Computed values

Calculations on Mn3InI8 (R-3m) with r2SCAN yield a Curie Weiss temperature of -0.87 K.

With r2SCAN, we obtain for iridium-193 Mössbauer spectra of IrGe4 (Ccce, orthorhombic) a quadrupole splitting (Ir) of 2.63 mm/s, a field gradient Vzz (Ir) of 16.6 ×10²¹ V/m² and a field gradient's asymmetry (Ir) of 0.38.

Calculations on iridium-193 Mössbauer spectra of CrMn2Ir (P4/mmm, tetragonal) with r2SCAN yield a quadrupole splitting (Ir) of 1.92 mm/s, a field gradient Vzz (Ir) of 12.5 ×10²¹ V/m² and a field gradient's asymmetry (Ir) of 0.00.

Calculations on MoSeS on BiTeCl with HSE06 with a spin-orbit shift yield a computed lower sheet's gap of 1.337 eV and a computed upper sheet's gap of 1.938 eV.

With r2SCAN+U shifted to the HSE06 gap, we obtain for NaCo2F6 (C2/m, monoclinic) a direct absorption at 589 nm of 0.044 per μm and an efficiency of an ideal solar cell 0.5 μm thick by direct absorption of 1.8 %.

With r2SCAN+U, we obtain for AgCu2MgO2(SeO4)2 (P1) a net magnetic moment of 0.0 μB/atom.

With r2SCAN, we obtain for Ag2CuInS4 (I-4, tetragonal) a rms displacement at 298 K (S, c) of 0.132 Å and a rms displacement at 298 K (S, perpendicular to c) of 0.126 Å.

With r2SCAN with HSE06 band edges, we obtain for the point defect In_{Cd} in Cd4OS3 (Pmn21, orthorhombic) (Wyck. 2a, frac. coords. 0 0.82 0.45, most defect-favoring growth limit) a formation energy with Fermi level in mid gap of -0.06 eV.

Calculations on a neutral Ti vacancy in TiPd2 (I4/mmm) (Ti-rich) with r2SCAN (remark: ends as Pd on Ti's site beside a vacancy of Pd) yield a change of net moment of 0.0 μB.

Calculations on Rb4OsN3 (P-1, triclinic) with r2SCAN+rVV10 shifted to the HSE06 gap yield an onset of direct absorption at 10 per μm of 3.92 eV.

Calculations on La2RhPt3Si4 (P-4m2, tetragonal) with r2SCAN (remark: metallic, and in good metals electrons carry most of the heat) yield a bulk over shear modulus of 2.42, a longitudinal sound speed of 4.87 km/s, a transverse sound speed of 2.51 km/s, a mean sound speed of 2.82 km/s, a Debye temperature of 320 K and a minimum lattice thermal conductivity of 0.80 W/(m K).

With r2SCAN+SOC, we obtain for V2RuRh (C2/m, monoclinic) an orbital moments (spins along [0.36 0 1], V) of -0.004 μB, an orbital moments (spins along [0.36 0 1], Ru) of 0.004 μB, an orbital moments (spins along [0.36 0 1], Rh) of 0.005 μB, an orbital moments (spins along [−0.77 0 1], V) of -0.001 μB, an orbital moments (spins along [−0.77 0 1], Ru) of 0.000 μB and an orbital moments (spins along [−0.77 0 1], Rh) of -0.001 μB.

With r2SCAN+SOC, we obtain for Zr2Fe3Ir (R-3m) an orbital moments (spins along c, Zr) of -0.043 μB, an orbital moments (spins along c, Fe) of 0.058 μB, an orbital moments (spins along c, Ir) of 0.071 μB, an orbital moments (spins along a, Zr) of -0.034 μB and an orbital moments (spins along a, Ir) of 0.044 μB.

Calculations on MoOF2 (I4/m, tetragonal) with r2SCAN+U yield a formation energy of -2.5 eV/atom.

Calculations on a-AlLaOx (Al:La = 87:13) with r2SCAN+U with HSE06's shift (remark: a learned potential made the glass) yield a computed Tauc gap of 5.803 eV and a refractive index at 633 nm of 1.733.

With r2SCAN, we obtain for wurtzite AlAs a refractive indices for light polarised (across c) of 2.853 and a refractive indices for light polarised (along c) of 2.910. Measurements on AlAs (zincblende, F-43m) find a refractive index of 3.178 (at 573 nm) and a refractive index of 3.178 (300 K).

With r2SCAN, we obtain for V2Fe3Rh3 (Pmmm) a universal anisotropy index of 0.86.

Calculations on a vanadium-on-yttrium antisite in scheelite-type YVO4 with r2SCAN with HSE06 band edges yield a zero phonon line (hole capture at charge 0) of 2.28 eV, a relaxation energy (hole capture at charge 0) of 1.08 eV, a mean phonon energy (hole capture at charge 0) of 52 meV, a classical barrier to nonradiative capture (hole capture at charge 0) of 0.33 eV, an emission peak if radiative (hole capture at charge 0) of 1.20 eV and an emission width at 300 K (hole capture at charge 0) of 0.64 eV.

With r2SCAN, we obtain for La3AgC (C2/m, monoclinic) a plasma frequency of 1.69 eV, a rms Fermi velocity of 2.21 ×10⁵ m/s, a resistivity times mean free path of 41.3 ×10⁻¹⁶ Ω m², a lowest plasma frequency of 1.53 eV, a highest plasma frequency of 1.77 eV and a resistivity times mean free path along best axis of 37.1 ×10⁻¹⁶ Ω m².

Calculations on Ba3BiHf2O9 (P-3m1, trigonal) with r2SCAN yield a hole mass (in the ab plane) of 7.0 m_e and a hole mass (along c) of 7.4 m_e.

With r2SCAN+SOC, we obtain for Sr2MnTaO6 (C2/m, monoclinic) an orbital moments (spins along [0.86 −0.04 1], Mn) of -0.030 μB and an orbital moments (spins along [0.10 1 −0.90], Mn) of -0.005 μB.

With r2SCAN+SOC, we obtain for Fe2CoGaN (P4/mmm, tetragonal) an orbital moments (spins along a, Ga) of -0.004 μB.

With r2SCAN+U, we obtain for AgCuIrO4 (Imma, orthorhombic) a field gradient Vzz (Ir) of 16.0 ×10²¹ V/m², a field gradient's asymmetry (Ir) of 0.70, a quadrupole coupling size (Ir) of 316 MHz and a highest NQR line (Ir) of 170 MHz.

With r2SCAN, we obtain for Ca6Au2P (P21/c, monoclinic) a field gradient Vzz (Au) of 15.9 ×10²¹ V/m², a field gradient's asymmetry (Au) of 0.50, a quadrupole coupling size (Au) of 211 MHz and a highest NQR line (Au) of 110 MHz.

With r2SCAN, we obtain for the 197Au Mössbauer spectrum of PdAu2Bi (Pmmn) a quadrupole splitting (Au) of 1.31 mm/s, a field gradient Vzz (Au) of 12.3 ×10²¹ V/m² and a field gradient's asymmetry (Au) of 0.22.

Calculations on NbFeSi (Pnma, orthorhombic) with r2SCAN+SOC yield a magnetic anisotropy constant of 0.26 MJ/m³ and a magnetic anisotropy energy of 0.068 meV per magnetic atom.

With r2SCAN with HSE06's shift, we obtain for a-Sb0.59Se0.41 (remark: a learned potential made the glass; this method failed a lab check: Tauc gap, between like materials) a computed Tauc gap of 0.612 eV.

With r2SCAN, we obtain for MgIrAl5 (P4/mmm, tetragonal) a field gradient Vzz (Ir) of 14.8 ×10²¹ V/m² and a field gradient's asymmetry (Ir) of 0.00.

With r2SCAN+rVV10, we obtain for antimony-121 Mössbauer spectra of BaLa2Sb2 (P4/mbm, tetragonal) a field gradient's asymmetry (Sb) of 0.27.

Calculations on rock-salt LiI with rVV10 (remark: without LO-TO splitting) yield a highest zone-center phonon frequency of 130 cm-1. In experiments on LiI (Fm-3m), the highest zone-centre phonon is 144 cm⁻¹ (film, far-infrared transmission).

Calculations on BaOs2F12 (P-1, triclinic) with r2SCAN+rVV10 yield a quadrupole coupling size (Os) of 54.8 MHz and a highest NQR line (Os) of 29.3 MHz.

With r2SCAN, we obtain for the 197Au Mössbauer spectrum of Sr3AuGa3Ge2 (P-62m) a quadrupole splitting (Au) of -0.59 mm/s, a field gradient Vzz (Au) of -5.53 ×10²¹ V/m² and a field gradient's asymmetry (Au) of 0.00.